Na(NH3)BH4 (No. 9)
functional: r2SCAN
calculated direct gap E_g^dir: 6.13 eV

A-type europium(III) oxide
functional: r2SCAN
atomic volume: 14.3 Å³/atom
measured: Eu2O3 (Ia-3): volume 16.05 Å³/atom (diffraction)

Na2InAlTe4 (No. 82)
functional: r2SCAN
bulk modulus B_0: 22 GPa

RbCoO2 (No. 63)
functional: r2SCAN
atomic volume: 19.5 Å³/atom

ZrB2C2 (No. 55)
functional: PBE
atomic volume: 9.4 Å³/atom

CsBaBr3 (No. 63)
functional: PBE
ΔE_f: -2.07 eV per atom

Hf2Sn2Se5S (Pmn21)
functional: HSE06+D3
ΔE_f: -1.15 eV per atom

K2AgMnBr6 (No. 14)
functional: r²SCAN+U
atomic volume: 29.4 Å³/atom

PbPd2O6 (P-31m)
functional: r²SCAN+rVV10
net magnetic moment μ: 0.00 μ_B/atom

Tb2Ir2Zn (Immm)
functional: r2SCAN
remark: 4f moments left out
net magnetic moment μ: 0.00 μ_B/atom

LuAP (No. 206)
functional: HSE06
atomic volume: 11.3 Å³/atom

ferric oxide (No. 15)
functional: HSE06+D3
ΔE_f: -1.76 eV per atom
measured: Fe2O3 (hematite, R-3c): formation enthalpy -822.54 kJ/mol, or -1.705 eV/atom (298 K)

vacancy-ordered double perovskite cesium zirconium chloride
functional: r²SCAN with spin-orbit coupling
VB-edge spin splitting Δ_v from r2SCAN: 0.000 meV
Rashba parameter at the VBM (r2SCAN): 0.00 eV Å
CB-edge spin splitting Δ_c from r2SCAN: 0.000 meV
α_R (CBM, r2SCAN): 0.00 eV Å
valley splitting Δ_v of the valence band edge at the r²SCAN level: 0.000 meV

Ca5Fe3O8 (F222), gap: HSE06, wavelength: 589, thickness: 500
functional: r²SCAN+U
calculated Kane parameter E_p for the transition across the lowest direct bandgap: 0.00 eV

LiEu2GaSn2 (No. 156)
functional: r²SCAN+rVV10
modulus of rigidity (G): 30 GPa
modulus of elasticity in tension: 73 GPa

Li3Fe2O6 (No. 43)
functional: r²SCAN+U
theoretical density: 3.79 g cm⁻³
decomposition energy (negative if stable): 84 meV atom⁻¹

LiVI3 (No. 161)
functional: r²SCAN+U+rVV10
atomic volume: 29.7 Å³/atom

jimboite (manganese orthoborate)
functional: HSE06
net magnetic moment μ: 0.00 μ_B/atom

colquiriite-type LiCaGaF6
functional: PBE
net magnetic moment μ: 0.00 μ_B/atom

Ba3TeO4Cl2 (No. 38)
functional: HSE06
calculated direct gap E_g^dir: 5.00 eV

BaLa2Mo2O3N4 (I4/mmm)
functional: r2SCAN
atomic volume: 13.8 Å³/atom

Mg2CoH7 (No. 225)
functional: r2SCAN
net magnetic moment μ: 0.00 μ_B/atom

rubidium dihydrogen phosphate (No. 1)
functional: HSE06
calculated band-gap energy: 6.83 eV

SrCa(CO3)2 (No. 148)
functional: r2SCAN
net magnetic moment μ: 0.00 μ_B/atom